First-principles data

compound & symmetry & system & theory & remark & result & experimental value \\
\hline
Pu2O2S (plutonium(III) oxysulfide) & P-3m1 & +2.4% uniaxial strain parallel to [0001] & optPBE-vdW & - & largest on-site spin moment 4.971 μB; E_strain 3.759 meV per atom; longitudinal stress in uniaxial tension (+) or compression (−) 3.003 GPa & - \\
Rb2TlTb3S6 & C2/m & - & TASK & - & largest on-site spin moment 5.813 μB & - \\
K2CoTe2 & Ibam & spins ferromagnetic & r2SCAN & - & largest on-site spin moment 2.310 μB & - \\
Co2PdCu2 & C2/m & spins parallel & PBEsol & - & largest on-site spin moment 1.646 μB; density of states N(E) averaged over approximately E_F ± 0.4 eV 0.878 states/eV per atom; spin polarisation in the vicinity of the Fermi level -61.16 % & - \\
CuAg2F4 & Cmce & +1% (001) biaxial strain, out-of-plane dimension fixed & SCAN & - & largest on-site spin moment 0.742 μB & - \\
MnBa2Se4 & Fmmm & -3% uniaxial strain parallel to [100] & r2SCAN & not the ground state & largest on-site spin moment 3.425 μB; E_strain 4.517 meV per atom; longitudinal stress in uniaxial tension (+) or compression (−) -1.899 GPa & - \\
Li2MnTeO6 & R3 & spins 120° spiral & PBEsol+U & - & largest on-site spin moment 2.567 μB; energy relative to the ferromagnetically initialized state 10.94 meV per Mn atom & - \\
TiVPb2S8 & P-3m1 & - & HSE06+D3(BJ) & - & largest on-site spin moment 1.175 μB & - \\
FeCs2F6 & P-3m1 & spins antiparallel between neighbouring (10-10) planes & PBEsol & - & largest on-site spin moment 3.412 μB; relative energy vs. the run started from ferromagnetic order -104.7 meV per Fe atom & - \\
FeMnS2 & P-4m2 & -1.5% (001) biaxial strain, out-of-plane dimension fixed & HSEsol & not the ground state; doubtful & largest on-site spin moment 3.818 μB & - \\
Sc2MnGeO6 & R3 & - & PBEsol & - & largest on-site spin moment 4.261 μB & - \\
MnMg7O8 & P4/mmm & -1% uniaxial strain parallel to [110] & PBEsol & - & largest on-site spin moment 4.367 μB; E_strain 0.953 meV per atom; longitudinal stress in uniaxial tension (+) or compression (−) -2.973 GPa & - \\
U4Te3O4 & I4/mmm & - & PBEsol & - & largest on-site spin moment 1.892 μB & - \\
MnI3 (manganese triiodide) & P6_3/mcm & moments aligned ↑↑↓↓ & r2SCAN+rVV10 & - & largest on-site spin moment 4.041 μB; energy relative to the ferromagnetically initialized state 55.88 meV per Mn atom & - \\
V5S8 (pentavanadium octasulfide) & C2/m & (100) in-plane biaxial strain of +0.5% & r2SCAN & - & largest on-site spin moment 1.962 μB; E_strain 0.407 meV per atom; half-trace of the in-plane stress tensor (compression negative) 0.840 GPa & unstrained V5S8 (C2/m): ordered moment 1.5 μB (for V, neutron diffraction) \\
Cs2NaCrF6 & Fm-3m & - & r2SCAN+SOC & - & largest on-site spin moment 2.840 μB; maximum magnitude of the site-projected orbital moment 0.025 μB & - \\